| formula | symmetry | system | theory | remark | computed energy gap [eV] | measured |
|---|---|---|---|---|---|---|
| BaSr₂V₂O₈ | R3̄m | - | HSE06 | - | 5.32 | - |
| In2S5 | P21/c | - | r²SCAN | - | 2.20 | - |
| BaMn2O4 | Pbcm | - | r²SCAN | - | 2.38 | - |
| Y₁₆CoW₇O₄₈ | P1 | - | r2SCAN0 | - | 3.56 | - |
| Mg₈Cd₁₅SnS₂₄ | P1 | - | DD-r2SCANH with spin-orbit coupling | - | 2.28 | - |
| ordered MgTe₀.₈S₀.₂ | I4̄m2 | - | HSE06 | - | 3.06 | - |
| Cd7P10 | Fdd2 | - | r²SCAN | - | 1.39 | - |
| In₄(P₂S₆)₃ | P2₁/c | - | DD-RSH-CAM with spin-orbit coupling | - | 3.04 | - |
| tetragonal platinum monosulfide | - | - | HSE06 | - | 1.66 | optical gap = 1.4 eV (at an unstated temperature, by diffuse reflectance) |
| Ga₈Al₈As₈P₇N | P1 | - | HSEsol | - | 1.46 | - |
| Ag6InSb | Pmm2 | - | r²SCAN | - | 0.00 | - |
| ScAlCO | P63mc | - | HSE06 | - | 2.17 | - |
| zinc azide | P2₁/c | - | HSE06 | - | 4.91 | - |
| MgBe₂Te₃ | Cc | - | an optimally tuned hybrid with spin-orbit coupling | - | 3.09 | - |
| AgMg₂InS₄ | Pmn2₁ | - | DD-RSH-CAM with spin-orbit coupling | - | 3.70 | - |
| Si2BP | I212121 | - | HSE06 | - | 0.70 | - |
| Na₈Tl₇Ni₈ScF₄₈ | P312 | - | HSE06 | - | 4.05 | - |
| Cu₂InAlS₄ | I4̄2m | - | HSE06 | - | 1.76 | - |
| terbium(III) telluride | Fddd | start: r²SCAN | GW (G0W0 from r2SCAN) | 4f levels left out | 1.60 | - |
| Rb₄BeP₂ | R3̄m | - | HSE06 | - | 1.68 | - |
| Mg₄GeN₄ | P1̄ | - | r²SCAN | - | 2.10 | - |
| LaAuTe2 | Pbcm | - | r2SCAN+rVV10 | - | 0.94 | - |
| ZrWAl6 | C2/m | - | r²SCAN | - | 0.00 | - |
| ThBi₂ | Pnma | - | HSE06 | - | 0.00 | - |